As measured, La2.667S4 (alloy, I-43d) has a formation enthalpy of -1613 kJ/mol. Within PET-MAD-S 1.6 (machine-learned potential), dilanthanum trisulfide in R-3c, #167 is found to have a ΔHf of -2.48 eV/atom.
Within HSE06, Sr2Ti2Bi2OF2 in I4/mmm, #139 is found to have a calculated energy gap of 0.00 eV.
Within HSE06+D3(BJ), a N_S center (site 2 of 3) in Pt4S3Se4Te in P1, #1 (site fraction 1/6) is found to have a calculated energy separation between the highest filled and lowest empty states of 0.000 eV.
Within SevenNet-0 (machine-learned potential), a neutral H interstitial in Zr8C4O3 in C2/m (30-atom cell, from the pure elements) is found to have a formation energy E_f of -0.15 eV.
The (010) surface of YSc2PtGa3Ge2 in Amm2 (17.8 Å film) was studied in r2SCAN, where its calculated energy gap equals 0.00 eV.
Within BEEF-vdW, a S_N center in Ti3Ga2N in P4132, #213 (site fraction 1/4) is found to have a ΔE_sub of 0.54 eV.
Within PBEsol, the (100) surface plane of CaZn3Ge2 in C2/m, #12 (14.4 Å thick layer) is found to have a surface energy of 0.91 J/m².
Within HSE06, the (110) surface plane of xenotime-type scandium orthoarsenate (7.1 Å thick layer) is found to have a CBM depth below vacuum of 3.79 eV.
Within PBEsol, Cu2SiS3 in Imm2, #44 is found to have a volume per atom of 17.1 Å³/atom.
A neutral V_W center (site 3 of 3) in Ta2NbW3C6 in Cm, #8 (24-atom supercell, elemental reference states) was studied in GAM (remark: doubtful: it includes the strain energy of another functional's geometry), where its formation energy E_f equals 4.37 eV.
The (111) surface plane of Sc6Sn2O in Fm-3m, #225 (20.5 Å thick layer) was studied in r2SCAN, where its mean density of states in a window of roughly ±0.2 eV centred on EF equals 1.233 states/eV per atom.
Within PBEsol, Rb2NaRhCl6 in P-3m1 is found to have a calculated smallest direct gap of 1.792 eV.
Within PBEsol, a film with its surfaces parallel to the (110) planes of ScSbSe (thickness: approx. 11 Å, indexing: ordered cell, substitution: In for outermost Sc) is found to have an average nearest-neighbor distance of 2.741 Å, a thickness t measured between outermost atomic centres of 8.411 Å and a first-neighbor distance from a substitutional site to the film's host atoms of 2.679 Å.
MnCoSi2 in C2/m, #12 was studied in MACE-MPA-0 (machine-learned potential), where its c44 equals 121.7 GPa, its Poisson's ratio (Voigt–Reuss–Hill average) equals 0.337, its longitudinal wave velocity of the polycrystalline aggregate equals 7.501 km/s, its polycrystalline shear wave velocity equals 3.719 km/s and its Debye temperature derived from elastic moduli equals 569.2 K.
Si8C2Sn3Ge3 in C2, #5 was studied in optB88-vdW, where its mean density of states in a window of roughly ±0.4 eV centred on EF equals 0.115 states/eV per atom.
A neutral Si_i center in Sc2Pt3CuSi4 in P-4m2, #115 (40-atom supercell) was studied in r2SCAN, where its mean density of states in a window of roughly ±0.4 eV centred on EF equals 0.337 states/eV per atom.
Within LDA, Mo substituting for Hf (site 1 of 3) in Hf5C4N in C2/m (1 in 15) is found to have a mean density of states in a window of roughly ±0.4 eV centred on EF of 0.211 states/eV per atom.
Within HSE06, Pd2CoNiSb8 in P-1, #2 is found to have a mean density of states in a window of roughly ±0.4 eV centred on EF of 0.329 states/eV per atom and a mixing enthalpy with respect to P21/c PdNiSb4 and P21/c PdCoSb4 of -0.203 meV atom⁻¹.
Within EV93, the (100) surface plane of CsCuF3 in P4/mbm, #127 (6.4 Å thick layer) is found to have a mean density of states in a window of roughly ±0.2 eV centred on EF of 0.270 states/eV per atom, a spin polarization ratio near the Fermi energy of 7.41 % and a largest on-site spin moment of 0.207 Bohr magnetons.
Within r2SCAN, a P_S center (3-fold site) in marrite (AgPbAsS3) (site fraction 1/12) is found to have a cell length a of 5.923 Å, a unit-cell parameter b of 12.79 Å, a lattice constant c of 7.527 Å, a mean dopant–neighbour distance over the 3 closest atoms of 2.387 Å and a volumetric strain based on volume per atom of 0.357 %.
In experiments on SrTiO3 (perovskite, Pm-3m), the electron affinity is 4.1 eV (single crystal). The (11-20) surface of SrTiO3 in R-3 (5.4 Å film) was studied in rev-vdW-DF2, where its CBM depth below vacuum equals 2.34 eV.
The (110) surface plane of distrontium stannate in Cmce, #64 (5.2 Å thick layer) was studied in r2SCAN+D3(BJ), where its ionization energy equals 4.63 eV.
Within LDA, a Ni_Si center in Ru2Si in Pnma, #62 (site fraction 1/8) is found to have a mean density of states in a window of roughly ±0.4 eV centred on EF of 0.897 states/eV per atom.
Within SevenNet-0 (machine-learned potential), BaPb3SeS3 in I4/mmm, #139 is found to have a highest Γ-point phonon frequency of the simulation cell of 199.4 cm^-1.
The (110) surface plane of Ti2MoPd in Fm-3m, #225 (4.4 Å thick layer) was studied in PBEsol, where its electron work function equals 4.35 eV.
Within r2SCAN, the (010) surface plane of Ba2CN2I2 in C2/m, #12 (9.5 Å thick layer) is found to have an ionization energy of 4.94 eV.
The (101) surface of CaMg2Cu4 in I4/mcm (11.1 Å film) was studied in PBEsol, where its mean density of states in a window of roughly ±0.2 eV centred on EF equals 0.415 states/eV per atom.
Within LDA, the (010) surface plane of IrCuB in Fdd2, #43 (9.9 Å thick layer) is found to have an electron work function of 5.36 eV.
Within PBEsol, Ag substituting for Au (site 5 of 7) in Pd2Au7CuSn6 in Pm (14.3% Ag) (remark: doubtful: the cells may differ in a second way, such as a distortion that only some of them made, so their differences needn't come from the stated change) is found to have a mean density of states in a window of roughly ±0.4 eV centred on EF of 0.355 states/eV per atom.
Within r2SCAN, Ti4TaRu3Al2 in P4mm, #99 is found to have a cell length a of 3.046 Å, a lattice constant c of 16.48 Å, a density ρ of 7.923 g cm⁻³, an average nearest-neighbor distance of 2.667 Å and a separation of the closest pair of atoms of 2.604 Å.
Within LDA, Mg6SiCTe2 in Fm-3m is found to have a hole effective mass mh* harmonically averaged over directions of 0.243 m0, a GH of 35.56 GPa, an E_VRH of 89.17 GPa, a highest Γ-point phonon frequency of the simulation cell of 580.5 cm^-1, a Poisson's ratio (Voigt–Reuss–Hill average) of 0.254 and a longitudinal wave velocity of the polycrystalline aggregate of 5.486 km/s.
Within SG4, the (100) surface plane of YAuO in P4/nmm, #129 (3.8 Å thick layer) is found to have a CBM depth below vacuum of 3.36 eV.